Measurements on Zn2GeO4 (R-3) find a volume of 13.41 Å³/atom (diffraction). When tetragonal zinc orthogermanate (Zn₂GeO₄) in I4̄2d is calculated with DFT-r2SCAN, the volume is 12.1 Å³/atom.

We ran PBEsol+DMFT on cubic chromium(III) hydride (CrH₃) in Pm3̄m and found that its theoretical band gap is 0.00 eV.

We ran PET-OMat-S (machine-learned potential) on trigonal Pb₃Hg₅S₈ in P3m1 (remark: without LO-TO splitting) and found that its highest zone-center phonon frequency is 255 cm-1.

When LaYO3 in P-6m2 (+1.6% biaxial strain in the (0001) plane) is calculated with DFT (LDA), the mean electron effective mass is 0.52 m_e.